formula; space group; case; functional; remark; result; expt.
MnFe2Si; Fm-3m; +1.2% shear strain between [110] and [001]; DFT-LDA; -; net magnetization 0.75 μ_B/atom; unstrained MnFe2Si (Fm-3m): saturation moment per atom = 0.525 μB (magnetization)
Cu2W; P6/mmm; on the lattice of TiCu2; DFT (PBEsol); -; "DOS within ~0.2 eV of E_F 0.883 states/eV per atom; in-plane Drude plasma frequency 4.142 eV; orientationally averaged ρλ figure of merit 8.636 10⁻¹⁶ Ω m²; bulk resistivity × MFP, basal plane 10.10 10⁻¹⁶ Ω m²; ρλ along the c-axis 6.696 10⁻¹⁶ Ω m²"; -
AgAu; Pmma; -; DFT (PBEsol); -; bulk resistivity at room temperature 2.8 micro-ohm cm; -
YNi2Al3; P6/mmm; -; BLYP; -; mean atomic volume 16.5 A^3/atom; -
B4P3N; Imm2; -; rVV10; -; mean atomic volume 14.9 A^3/atom; -
BiCo4In4Sb3; P-43m; +1% uniaxial strain along [110]; PET-OMat-S (machine-learned potential); -; lowest ω_opt(Γ) (< 0 if imaginary) 58.17 cm⁻¹; -
Al4Ni5Sc; P4/mmm; -; HISS+SOC; -; calculated energy gap 0.00 eV; -
NbCsS3; Amm2; -; HSE06 hybrid DFT; -; calculated energy gap 1.72 eV; -
Cs2Cd2SPo2; C2/m; +3% uniaxial strain along [001]; r2SCAN meta-GGA; without LO-TO splitting; highest Γ-point phonon frequency 311 cm⁻¹; -
Ru5TaSi4; P4/mmm; +1.5% biaxial strain in the (110) plane; WC; -; DOS within ~0.2 eV of E_F 0.400 states/eV per atom; -
magnesium cyanamide; R-3m; +1% uniaxial strain along [0001]; TASK; -; calculated minimum direct band gap 6.246 eV; -
AgCuS4O10; P-1; on the lattice of CuAgSe4O10; r2SCAN+D3(BJ); -; net magnetization 0.00 μ_B/atom; -
Lu2Si2Se7; C2/m; -; r2SCAN meta-GGA; -; "lowest ω_opt(Γ) (< 0 if imaginary) -126.0 cm⁻¹; mean electronic dielectric constant ε_∞ 7.014; direction-averaged n(0) 2.648"; -
SrCuBiS3; Cmcm; -; DFT (PBEsol); -; mean atomic volume 21.9 A^3/atom; -
Mn2STe; Pmn2_1; at 1.5 GPa; r2SCAN meta-GGA; without LO-TO splitting; highest Γ-point phonon frequency 294 cm⁻¹; -
HfZrTi2Nb2N6; Amm2; -; HSE06 hybrid DFT; -; calculated energy gap 0.00 eV; -
GeBiF5; C2/c; -; WC; -; conduction-band effective mass 0.52 m0; -
AlNiRuTi; F-43m; -; PET-OMAD-S (machine-learned potential); -; "arithmetic mean of the Voigt and Reuss shear moduli 38.07 GPa; Hill-averaged Young's modulus 107.0 GPa; single-crystal elastic constant C11 196.6 GPa; single-crystal elastic constant C12 185.2 GPa; single-crystal elastic constant C44 101.4 GPa; Hill-averaged Poisson ratio 0.406"; -
CaGe3S4; Pm; -1.2% biaxial strain in the (010) plane; GW (G0W0 from r2SCAN); -; calculated energy gap 0.98 eV; -
TaHfB4; P6/mmm; -; revTPSS; -; ΔH_f -0.94 eV/atom; -
CuAu-I ordered GaInAs2; -; +1% uniaxial strain along [001]; r2SCAN meta-GGA; -; mean ε_trans -0.325 %; -
Cs2KMoBr6; Fm-3m; -; DD-r2SCANH; -; net magnetization 0.30 μ_B/atom; -
Ga2CuPd; P4/mmm; -; AM05; without LO-TO splitting; highest Γ-point phonon frequency 207 cm⁻¹; -
Si3Sb4; Fd-3m; -; HSE06 hybrid DFT; -; DOS within ~0.4 eV of E_F 0.510 states/eV per atom; -